First-principles data

HSE12s run on HgZn3S2Se2 [Pmm2] finished: theoretical minimum direct energy gap = 1.758 eV, m_h* (harmonic average over directions) = 0.360 m_e, shear modulus (VRH average) = 27.16 GPa, aggregate Young's modulus Y (VRH) = 71.64 GPa, ν_VRH = 0.319, speed of sound (longitudinal, polycrystalline) = 4.268 km/s
revM06 run on scandium chloride [P63/m, #176] finished: theoretical minimum direct energy gap = 6.479 eV
LMBJ run on C28H22O2S4 [P21/c, #14], under 2 GPa finished: theoretical minimum direct energy gap = 1.440 eV
evGW0@r2SCAN run on Ga2B4As3Sb3 [P3m1, #156] finished: theoretical minimum direct energy gap = 0.993 eV
evGW@r2SCAN run on AuSr2LiO4 [P4/mmm, #123] finished: theoretical minimum direct energy gap = 3.864 eV
HSE06+D3(BJ) run on Sn3Hf2S4Se6 [P3m1, #156], biaxially strained by +1.5% in the (0001) plane finished: theoretical minimum direct energy gap = 1.826 eV
WC run on Sr2SiS4 [P21/m] finished: theoretical minimum direct energy gap = 3.038 eV [experiment: band gap = 4.35 eV (monoclinic P21/m, powder, diffuse reflectance)]
r2SCAN+rVV10 run on Si4H8N2S2 [C2/c, #15] finished: theoretical minimum direct energy gap = 3.834 eV
hybrid DFT (HSE06) run on AlPtMnTi [F-43m, #216] finished: theoretical minimum direct energy gap = 1.732 eV
vdW-DF-cx run on RbYIn2I6 [R3] finished: theoretical minimum direct energy gap = 2.557 eV
HISS run on La6Mn2InGaS14 [P3], spins alternating (0001) planes finished: theoretical minimum direct energy gap = 3.744 eV, largest on-site spin moment = 4.545 μB, energy relative to the FM-initialized state = -52.27 meV per Mn atom
SCAN0 run on Rh4Sb4SeS3 [R3, #146], biaxially strained by +1.5% in the (0001) plane finished: theoretical minimum direct energy gap = 2.684 eV
hybrid DFT (HSE06) run on Be2Cd3Te5 [Imm2, #44] finished: theoretical minimum direct energy gap = 2.196 eV
hybrid DFT (HSE06) run on In2Sc2Y3N7 [I4/mmm, #139] finished: theoretical minimum direct energy gap = 1.371 eV
SCAN0 run on Co4P4Se3S [R3, #146], under biaxial strain of +3% in the (11-20) plane, other dimensions fixed finished: theoretical minimum direct energy gap = 3.023 eV
SCAN+rVV10 run on BiCa4Se2Cl [I4/mmm, #139] finished: theoretical minimum direct energy gap = 1.361 eV
DFT (r2SCAN) run on Zn6STe5 [P3m1], +1.5% biaxial strain in the (10-10) plane finished: theoretical minimum direct energy gap = 0.862 eV
GLLB-SC run on Cd4SSe2Te [Amm2], at 8 GPa finished: theoretical minimum direct energy gap = 1.022 eV
hybrid DFT (HSE06) run on Pb2Mg6Se4Te3S [Fmm2], -3% biaxial strain in the (001) plane finished: theoretical minimum direct energy gap = 2.088 eV, strain energy = 6.247 meV atom⁻¹, mean in-plane normal stress in the tension-positive convention = -1.100 GPa
HSEsol run on K2TeBr4I2 [C2/m], -3% biaxial strain in the (010) plane finished: theoretical minimum direct energy gap = 2.669 eV
B3LYP run on ScBiS3 [R3c], +2% biaxial strain in the (0001) plane finished: theoretical minimum direct energy gap = 2.995 eV
hybrid DFT (HSE06) run on TlBiF6 [Fm-3m, #225], [001] axis strained uniaxially by +1.2% finished: theoretical minimum direct energy gap = 4.319 eV, strain energy = 1.413 meV atom⁻¹, uniaxial normal stress (compression negative) = 1.986 GPa
hybrid DFT (HSE06) run on silica [P21/c, #14] finished: theoretical minimum direct energy gap = 7.578 eV [experiment: SiO2 (P42/mnm): optical gap = 8.75 eV (single crystal, 290 K, optical absorption threshold)]
DFT-PBEsol run on barium fluoride [P4/nmm, #129], [110] axis strained uniaxially by -0.5% finished: theoretical minimum direct energy gap = 6.381 eV [experiment: unstrained BaF2 (Fm-3m): smallest direct gap = 11.0 eV (far-UV reflectance)]
CAM-B3LYP run on rhombohedral ZnIn2S4 [R3m] finished: theoretical minimum direct energy gap = 4.086 eV [experiment: optical gap = 2.99 eV (from a fit that assumes a direct allowed transition, at 91 K, by optical absorption, on a single crystal)]
hybrid DFT (HSE06) run on Hf2CN4 [P-3m1, #164] finished: theoretical minimum direct energy gap = 3.837 eV, m_h* (harmonic average over directions) = 1.288 m_e
TASK run on C14H14N4O4 [P-1] finished: theoretical minimum direct energy gap = 2.010 eV
GW (G₀W₀@PBE) run on InAl3P3Sb [Pmm2], -1% uniaxial strain along [001] finished: theoretical minimum direct energy gap = 1.565 eV
DFT (r2SCAN) run on ZnNi3O7 [R-3, #148], biaxially strained by -1% in the (0001) plane finished: theoretical minimum direct energy gap = 1.222 eV
DFT-PBEsol run on titanium dioxide(B) [C2/m, #12] finished: theoretical minimum direct energy gap = 2.979 eV [experiment: TiO2 (anatase, I41/amd): smallest direct gap = 3.5 eV]
DFT (r2SCAN) run on Cd6Hg2S7Se [P3m1, #156], biaxially strained by +2% in the (11-20) plane finished: theoretical minimum direct energy gap = 0.550 eV
hybrid DFT (HSE06) run on Sb2Se2Te [R3m, #160] finished: theoretical minimum direct energy gap = 0.612 eV